Cd4Pd3AuPb4 (C222) was studied in r2SCAN meta-GGA (remark: doubtful: it includes the strain energy of another functional's geometry), where its ΔH_f equals -0.20 eV per atom.
Within DFT-LDA, cubic CsTlBr3 (Pm-3m) (+3% uniaxial deformation along [110]) is found to have an average DOS within approximately ±0.2 eV of the Fermi level of 0.248 states/eV per atom.
orthorhombic Na2YS2F (Cmmm) was studied in DFT (PBEsol) (remark: without LO-TO splitting), where its ω_max(Γ) equals 434 cm^-1.
Measurements on Si3N4 (Fd-3m) find a formation enthalpy of -1.149 eV/atom (powder, oxide melt drop solution calorimetry). gamma-silicon nitride was studied in DFT (PBE) (remark: doubtful: it includes the strain energy of another functional's geometry), where its ΔH_f equals -0.87 eV per atom.
Within DFT-LDA, monoclinic In4GaYN6 (Cm) is found to have an effective mass of electrons of 0.11 mₑ.
Within HSE06@PBE, InGaAl2Sb4 (Cm) is found to have a calculated energy band gap of 0.95 eV.
Within DFT (PBE), tetragonal Sr2HfSnO6 (I4/m) (remark: doubtful: it includes the strain energy of another functional's geometry) is found to have a ΔH_f of -2.79 eV per atom.
Within DFT (PBE), rhombohedral AlBN2 (R3m) (biaxially strained by -1% in the (0001) plane) is found to have a minimum optical phonon frequency ω_min at the Γ point (imaginary modes negative) of 304.4 cm^-1.
Within DFT (PBEsol), tetragonal TlInBi2 (P4/mmm) (remark: doubtful) is found to have a mean carrier speed at the Fermi energy of 6.119 10⁵ m/s.
L12 MnNi3 (Pm-3m) was studied in optB88-vdW, where its average DOS within approximately ±0.2 eV of the Fermi level equals 1.080 states/eV per atom, its spin polarisation near the Fermi level equals 6.73 %, its Voigt–Reuss–Hill shear modulus equals 92.77 GPa, its VRH Young's modulus equals 240.2 GPa, its elastic stiffness coefficient c11 equals 262.9 GPa and its elastic stiffness coefficient c12 equals 161.3 GPa.
trigonal Co2NiSi6 (P-3m1) was studied in DFT (PBEsol), where its ΔH_f equals -0.57 eV per atom.
Within SevenNet-0 (machine-learned potential), CoNi3Si8 (Cmmm) is found to have a mean atomic volume of 13.2 Å3/atom.
In experiments on K0.5Bi0.5TiO3 (alloy, P4mm) at ambient pressure, the optical gap is 3.01 eV (ceramic, direct-gap Tauc plot, UV-visible Tauc plot). KBiTi2O6 (Fm-3m) (at 4 GPa) was studied in r2SCAN meta-GGA, where its calculated energy band gap equals 2.03 eV.
rhombohedral Pt3SSe5 (R3) (+3% equibiaxial strain in (0001), other strain components zero) was studied in PBE+D3(BJ), where its elastic strain energy equals 25.91 meV atom⁻¹ and its mean biaxial stress (tension positive) equals 6.734 GPa.
Experimentally, CaC2 (I4/mmm) has a formation enthalpy of -62.7 kJ/mol (298 K). Within r2SCAN meta-GGA, tetragonal CaC2 (calcium acetylide) (I4/mmm) (remark: doubtful: it includes the strain energy of another functional's geometry) is found to have a ΔH_f of -0.20 eV per atom.
Zn2SSe (P3m1) was studied in HSE06 hybrid DFT, where its calculated energy band gap equals 2.54 eV.